Simulation summary

formula & symmetry & case & expt. & theory & remark & result \\
\hline
tetragonal strontium molybdate(VI) & - & +1.5% (001) biaxial strain, out-of-plane dimension fixed & - & r²SCAN & - & total energy per atom referenced to zero strain 3.593 meV per atom; mean in-plane stress σ$_∥$ (positive = tensile) 2.508 GPa \\
orthorhombic Li$_3$Rh$_6$Si$_2$Ge & Immm & - & - & HSE & - & bulk modulus B 208 GPa \\
triclinic Ca$_2$V$_2$O$_7$ (calcium pyrovanadate) & P-1 & uniaxial ε_[010] = +3%, ε$_⊥$ = 0 & - & r²SCAN & without LO-TO splitting & maximum zone-center phonon frequency (no LO-TO splitting) 927 cm-1 \\
monoclinic I$_2$BrF & C2/m & - & - & rVV10 & - & atomic volume 32.6 Å^3/atom \\
cubic Cu$_3$As (copper(I) arsenide) & Pm-3m & - & - & r²SCAN & - & highest Γ-point phonon frequency of the simulation cell 337.3 cm-1 \\
hexagonal Hf$_2$NS & P6$_3$/mmc & - & - & revTPSS & - & electronic DOS in a window of about ±0.2 eV centered on the Fermi energy 0.396 states/eV per atom \\
hexagonal BN (boron nitride) & P-6m2 & pressure: 4.5 GPa & BN (hexagonal (layered), P63/mmc): smallest direct gap = 6.42 eV (film, 300 K, photocurrent excitation spectroscopy) & rev-vdW-DF2 & - & computed E$_g$^dir 4.260 eV \\
tetragonal LaAu$_4$ & I4/mmm & - & - & PET-OMAD-S (machine-learned potential) & - & wavenumber of the lowest-lying optical phonon at the Brillouin zone centre (negative if imaginary) 22.76 cm-1 \\
tetragonal CuGa$_3$Bi$_2$Se$_2$ & P-4m2 & - & - & HSE & - & computed E$_{gap}$ 0.00 eV \\
monoclinic BiSb$_3$STe$_5$ & Pm & under uniaxial strain of -1.2% in the [001] direction & - & r²SCAN+D3(BJ) & - & total energy per atom referenced to zero strain 0.414 meV per atom; tension-positive uniaxial stress -0.337 GPa \\
cubic ScZn$_3$ & Fm-3m & - & - & r²SCAN+SOC & - & computed E$_{gap}$ 0.00 eV \\
rhombohedral K$_2$RbBiF$_6$ & R3 & +3% (11-20) biaxial strain & - & HSE & - & computed E$_{gap}$ 6.26 eV \\
monoclinic IrSnSe$_4$ & C2/m & -1.6% (100) biaxial strain & - & rVV10 & - & atomic volume 23.9 Å^3/atom \\
monoclinic ZnCdP$_4$ & Pc & - & - & LDA & - & electron effective mass 0.54 m0 \\
cubic SrCaSc$_4$O$_8$ & F-43m & +0.75% (110) biaxial strain & - & rigid-ion Morse (force field) & - & atomic volume 14.1 Å^3/atom \\
RuIrGa2 & Fm-3m & - & - & PET-OMAD-S (machine-learned potential) & - & isotropic aggregate V$_P$ 5.052 km s⁻¹; transverse acoustic velocity v$_T$ in polycrystalline form 2.643 km s⁻¹; Debye temperature from elastic wave velocities 369.7 K \\
tetragonal Al$_4$NAs$_2$Sb & I-4 & - & - & r²SCAN & - & computed E$_{gap}$ 0.43 eV \\
orthorhombic Bi$_3$SbS$_4$O$_4$ & Amm2 & - & - & GGA-PBEsol & - & Voigt–Reuss–Hill shear modulus 18.49 GPa; modulus of elasticity (Hill average) 51.53 GPa; highest Γ-point phonon frequency of the simulation cell 509.7 cm-1; Poisson's ratio from the Hill-averaged bulk and shear moduli 0.393; isotropic aggregate V$_P$ 3.830 km s⁻¹; transverse acoustic velocity v$_T$ in polycrystalline form 1.607 km s⁻¹ \\
triclinic GdSc$_5$TeO$_{12}$ & P1 & - & - & HISS & - & atomic volume 11.7 Å^3/atom \\
rhombohedral Li$_2$MgHgF$_6$ & R3 & under uniaxial strain of +2% in the [0001] direction & - & r²SCAN & - & total energy per atom referenced to zero strain 0.875 meV per atom; tension-positive uniaxial stress 1.253 GPa \\
tetragonal BiNbO$_4$ (bismuth orthoniobate) & I4$_1$/a & - & - & LDA & - & harmonic mean of the directional hole effective masses 1.281 m0 \\
MgZrZn & P4/nmm & +3.6% biaxial strain in the (001) plane, other dimensions held & - & HSE12s & - & wavenumber of the lowest-lying optical phonon at the Brillouin zone centre (negative if imaginary) 80.44 cm-1 \\
Na2SnTeO6 & R3 & -2% uniaxial strain along [0001] & - & r²SCAN & - & total energy per atom referenced to zero strain 1.440 meV per atom; tension-positive uniaxial stress -1.799 GPa \\
monoclinic NbMo$_3$Pd$_8$ & C2/m & - & - & PET-OMat-S (machine-learned potential) & without LO-TO splitting & maximum zone-center phonon frequency (no LO-TO splitting) 211 cm-1 \\
cubic TiNbMo$_2$ & Fm-3m & - & - & WC+SOC & - & electronic DOS in a window of about ±0.2 eV centered on the Fermi energy 1.091 states/eV per atom; Fermi velocity averaged over the Fermi surface 5.070 10⁵ m/s \\
monoclinic Zn$_2$GaAl$_2$ & P2/m & - & - & r²SCAN & - & crystallographic density D$_x$ 5.108 g/cm³; average nearest-neighbor distance 2.748 Å; length of lattice vector a 3.847 Å; unit cell dimension b 2.756 Å; unit cell dimension c 8.035 Å; conventional-cell β 103.8 ° \\
tetragonal MoRh$_6$Ga & P4/mmm & - & - & HSE & - & enthalpy of formation -0.44 eV/atom \\
A-type yttrium(III) oxide & P-3m1 & +1.6% (0001) biaxial strain & - & r²SCAN & - & strain perpendicular to the (0001) plane -1.775 % \\
VTe4 & C2/c & - & - & HSE06+D3(BJ) & doubtful & computed E$_{gap}$ 0.25 eV \\
tetragonal Mg$_2$AgAlTe$_4$ & I-42m & - & - & r²SCAN & - & enthalpy of formation -0.74 eV/atom \\
K2 O5 S1 Se1 & P1 & - & - & GW (G₀W₀@HSE06) & - & computed E$_g$^dir 7.622 eV \\
Zr4O2SbS & P-6m2 & on the lattice of Zr4C2SbS & - & HSE & - & computed E$_{gap}$ 0.00 eV \\